We ran r2SCAN meta-GGA on v(Al)^{×} (site 2 of 4) in trigonal ScAl2N3 [P3m1] (48 atoms/cell) and found that its calculated largest gap near EF is 1.203 eV and its calculated occupied-unoccupied gap is 0.675 eV.
We ran v2-sregTM on Pt substituting for Si in stishovite (SiO2) [P42/mnm] (1 in 16) and found that its calculated largest gap near EF is 3.326 eV and its calculated occupied-unoccupied gap is 3.326 eV. Experiment gives undoped SiO2 (P42/mnm) an optical gap of 8.75 eV (single crystal, 290 K, optical absorption threshold).